Compound; Space group; Case; experiment; Theory; Remark; Result
ZrTaSi₂; Pmn2₁, #31; -; -; PET-MAD-S 1.6 (machine-learned potential); -; "VRH shear modulus G 100.2 GPa; Hill Young's modulus EH 250.2 GPa; Γ-point frequency of the computational cell's topmost phonon branch 441.2 cm^-1"
CdI2; -; sheet, two layers, parallel, I over a deeper I; -; DFT (LDA); -; ionization potential (IP) 6.3 eV
Hf2CN; P4/nmm; 4 + 4 superlattice; -; DFT-PBE; -; average volume per atom 12 Å^3/atom
ordered Mg₀.₅Zn₀.₂₅Cd₀.₂₅Te; P4̄m2, #115; periodic 1/1 multilayer; -; PBEsol+SOC; -; calculated band gap 1.1 eV
B3 AlSb; -; -; Knoop hardness = 4 GPa, longitudinal speed of sound = 4.85 km/s (298 K), transverse speed of sound = 2.84 km/s, Debye temperature = 292 K (referred to 0 K); DFT-PBEsol; -; "Vickers hardness (empirical model) 4.347 GPa; polycrystalline longitudinal elastic wave velocity vl 4.657 km s⁻¹; polycrystalline transverse sound velocity 2.652 km s⁻¹; Debye temperature from elastic constants 281.9 K"
ordered KCl₀.₅I₀.₅; R3̄m, #166; -; -; DFT (LDA); -; "ρ 2.976 g/cm3; average distance from each atom to its closest neighbor 3.163 Å; lattice constant a 4.543 Å; c 22.53 Å; average distance between I and its 6 nearest neighbours 3.367 Å"
ordered Ga₀.₅Al₀.₅As; P3m1, #156; -; -; DFT-PBE; -; calculated band gap 0.8 eV
NbSSe; -; isolated sheet; -; MACE-MPA-0 (machine-learned potential); doubtful: it includes the strain energy of another functional's geometry; E_form -0.9 eV/atom
EuCd₂As₂; P3̄m1, #164; -; a = 4.441, c = 7.325 Å (trigonal, CaAl2Si2-type, single crystal, 300 K, single-crystal X-ray diffraction); DFT-PBE; -; "lattice constant a 4.508 Å; c 7.253 Å; ρ 6.850 g/cm3; average distance from each atom to its closest neighbor 2.829 Å; average distance between As and its 7 nearest neighbours 2.932 Å"
SnSe₂; -; isolated sheet, bilayer, 0° twist, Se over deeper-lying Se; -; DFT (LDA); -; bilayer E_bind per unit area 0.230 J m⁻²
LaCeCl₆; P6̄, #174; -; -; DFT-PBE; -; average volume per atom 27 Å^3/atom
TiCo₂Al; P4/mmm, #123; -; TiCo2Al (L2_1, Fm-3m): saturation moment per atom = 0.177 μB; DFT-PBE; -; magnetic moment 0.3 μB per atom
CsSnClBr₂; Pmmm, #47; -; -; AM05; -; electron effective mass m* 0.94 m₀
YScN₂; R3̄m, #166; -; -; DFT-PBE; doubtful: it includes the strain energy of another functional's geometry; E_form -1.8 eV/atom
TaTiNb2Re4; P21/m; 2 + 2 superlattice; -; DFT-PBE; -; average volume per atom 16 Å^3/atom
SnS₂; -; isolated sheet, two monolayers in the same orientation, sulfur above tin; -; PBE+D3(BJ); -; electron affinity (EA) 5.4 eV
Ni₃Sn₂BiSb; Cm, #8; periodic 1/1 multilayer; -; PET-OMat-S (machine-learned potential); -; E_form -0.1 eV/atom
A15 Mo₃Ge; Pm3̄n, #223; -; formation enthalpy = -21 kJ/mol; DFT-PBEsol; doubtful: it includes the strain energy of another functional's geometry; E_form -0.2 eV/atom
InGaS2; -; sheet, two layers, turned 180°, S over In; -; DFT (LDA); doubtful; electron affinity (EA) 5.1 eV
Nb₂CN; P4/nmm, #129; -; -; DFT (LDA); -; density of states within about 0.4 eV of the Fermi energy 0.415 states/eV per atom
PbSe; -; isolated sheet; -; rev-vdW-DF2; doubtful; ionization potential (IP) 6.6 eV
HfZrCN; C2/m; 1 + 1 superlattice; -; DFT-PBEsol; -; E_form -1.5 eV/atom
FeCo₂Ni; P4/mmm, #123; -; -; DFT-PBEsol; -; magnetic moment 1.6 μB per atom
Li₂TeO₃; Cc, #9; -; -; DFT-r2SCAN; doubtful: it includes the strain energy of another functional's geometry; E_form -1.7 eV/atom
Ti₄Ag₂LiCu; P4mm, #99; periodic 1/1 multilayer; -; WC; -; density of states within about 0.4 eV of the Fermi energy 0.614 states/eV per atom
Sb₂SeTe₂; -; isolated sheet, bilayer, 180° twist, Te on top of Se; -; SevenNet-l3i5+D3(BJ) (machine-learned potential); -; bilayer E_bind per unit area 0.210 J m⁻²
Cs2Sn2IBr4Cl; P4/mmm; 2 + 2 superlattice; -; MS2; -; electron effective mass m* 0.14 m₀
InTe; -; isolated sheet, 2L, θ = 0°, Te-over-hollow registry; -; DFT-r2SCAN; -; electron affinity (EA) 3.9 eV
InScSTe₂; -; isolated sheet, two monolayers in the same orientation, sulfur above indium; -; PBE+D3(BJ); -; bilayer E_bind per unit area 0.352 J m⁻²
ordered Cd₀.₅Zn₀.₂₅Hg₀.₂₅S₀.₅Se₀.₅; P3m1, #156; periodic 3/3 multilayer; -; PET-OMAD-S (machine-learned potential); -; bulk modulus B0 58 GPa
NaAgO; Pmmm, #47; periodic 1/1 multilayer; -; TPSS; doubtful: it includes the strain energy of another functional's geometry; E_form -0.7 eV/atom
NbS₂; -; isolated sheet, bilayer, 0° twist, S over deeper-lying S; -; DFT (LDA); -; density of states within about 0.2 eV of the Fermi energy 0.641 states/eV per atom